SbAs3Se4F6 (space group P21/m) by r2SCAN+D4 => E_form -1.36 eV atom⁻¹
AlCs2F6Li (space group Fm-3m, No. 225) by r2SCAN meta-GGA => E_form -3.38 eV atom⁻¹
Ba3Mo2O5N2 (space group I4/mmm) by r2SCAN meta-GGA => E_form -2.17 eV atom⁻¹
Co3Mn (space group Pm-3m, No. 221) by r2SCAN meta-GGA => E_form 0.03 eV atom⁻¹
AuInLaPdSn (space group P4/nmm, No. 129) by r2SCAN meta-GGA => E_form -0.80 eV atom⁻¹
6R-PbI2 (space group R-3m) by vdW-DF-cx => E_form -0.61 eV atom⁻¹ [experimental value: PbI2 (P-3m1): formation enthalpy = -175.5 kJ/mol (standard enthalpy quoted from a thermochemical table)]
Ca2Er2Mg3 (space group I4/mmm) by DFT (PBE) => E_form -0.06 eV atom⁻¹
Co9O10 (space group C2, No. 5) by r2SCAN+U => E_form -1.15 eV atom⁻¹